HSE06+D3 gives orthorhombic YTiO3 a volume of 11.2 Å³/atom. Experiment gives it a volume of 11.47 Å³/atom (127 K, diffraction).
BEEF-vdW predicts that wurtzite indium(III) nitride has a lattice constant a of 3.595 Å and a lattice constant c of 5.819 Å. Experimentally, it has a = 3.53, c = 5.7 Å (wurtzite, powder X-ray diffraction).
PBE0 gives MoOCl2 in C2/m (remark: in its own antiferromagnetic order) a net moment of 0.00 μB/atom.
HSE06 hybrid DFT predicts that CrOCl (chromium(III) oxychloride) in Pmmn, #59 (geometry from r2SCAN+U with rVV10 dispersion) has a computed band gap of 3.33 eV. In experiments on CrOCl (Pmmn), the band gap is 3.2 eV.
r2SCAN meta-GGA gives OsGe2 (osmium digermanide) in C2/m, #12 an energy of formation of -0.06 eV/atom.
r2SCANh gives Tl4PbTe3 in I4/mcm a volume of 33.4 Å³/atom. Experiment gives Tl4PbTe3 (I4/mcm) a volume of 31.96 Å³/atom (diffraction).
HSE06 hybrid DFT gives green phase Y211 (single point on the HSE06+D3 geometry) (remark: of the electrons alone, at long wavelengths) a refractive index of 2.05 and a birefringence of 0.0555.
HSE06 hybrid DFT predicts that orthorhombic gadolinium orthoferrite (remark: the highest polar mode's) has a TO phonon at Γ of 544 cm⁻¹.
optB88-vdW gives D03 triiron aluminide an isotropic shear modulus of 72.0 GPa, an isotropic Young's modulus of 191 GPa, an isotropic Poisson's ratio of 0.323, an elastic constant C11 of 215 GPa, an elastic constant C12 of 162 GPa and an elastic constant C13 of 162 GPa. When it is measured, the Young's modulus is 141 GPa (D03, 298 K), the C11 is 170.99 GPa (DO3) and the C12 is 130.61 GPa (DO3).
DFT-LDA predicts that BaCuTeF in P4/nmm, #129 has a computed band gap of 0.77 eV. In the lab, it shows a band gap of 2.3 eV (P4/nmm, 298 K, bulk).
GGA-PBE gives monoclinic diboron trisulfide (remark: it relaxed far from the starting structure) a lattice constant a of 5.025 Å, a lattice constant b of 10.943 Å, a lattice constant c of 19.445 Å and a cell angle β of 90.55 degrees.
vdW-DF-cx predicts that BaGa4Se7 in Pc has a computed least direct gap of 1.54 eV. Experiment gives it a band gap of 2.64 eV.
an optimally tuned hybrid with spin-orbit coupling gives LaCuOS (lanthanum copper oxysulfide) in P4/nmm, #129 (at the r2SCAN geometry) a computed least direct gap of 3.17 eV. In the lab, it shows a band gap of 3.1 eV.
r2SCAN meta-GGA gives hexagonal Laves phase CaMg2 a lattice constant a of 6.234 Å and a lattice constant c of 10.020 Å. Experiment gives it a = 6.232, c = 10.12 Å (MgZn2 type (C14)).
r2SCAN, corrected for spin-orbit coupling gives ordered scheelite-type bismuth iron molybdate an energy of formation of -1.70 eV/atom.
r2SCAN0 gives Mg7Si4O14(OH)2 in C2, #5 a lattice constant a of 10.123 Å, a lattice constant b of 11.526 Å, a lattice constant c of 5.635 Å and a cell angle β of 126.35 degrees.
HSEsol predicts that CuSO4·5H2O in P-1, #2 has a net moment of 0.05 μB/atom.
optB88-vdW predicts that Ni3V2O8 (nickel orthovanadate) in Cmce, #64 has a spin moment of Ni of 1.46 μB. Experiment gives it an ordered moment of 2.4 μB (single crystal, for Ni, 0.1 K, single-crystal neutron diffraction).
GGA-PBE predicts that Na2Ti3O7 (sodium trititanate) in P21/m, #11 has an energy of formation of -2.77 eV/atom. As measured, it has a formation enthalpy of -3.0138 eV/atom (298 K).
rev-vdW-DF2 predicts that V2GeC MAX phase has an energy of formation of -0.54 eV/atom.
r2SCAN+D4 gives RbPb2Cl5 in P21/c, #14 a volume of 28.2 Å³/atom.
SCAN predicts that CaMn2O4 marokite has a spin moment of Mn of 3.15 μB. Experimentally, CaMn2O4 (Pbcm) has an ordered moment of 3.6 μB (orthorhombic, for Mn, 4.2 K).
DFT-LDA gives K2Mn(SO4)2·2H2O in P-1, #2 a lattice constant a of 6.337 Å, a lattice constant b of 7.129 Å, a lattice constant c of 10.510 Å, a cell angle α of 72.38 degrees, a cell angle β of 74.46 degrees and a cell angle γ of 69.75 degrees.
HSE06 hybrid DFT predicts that CsCl-type CsBr in Pm-3m has a computed least direct gap of 5.51 eV. In experiments on CsBr (Pm-3m), the band gap is 7.3 eV.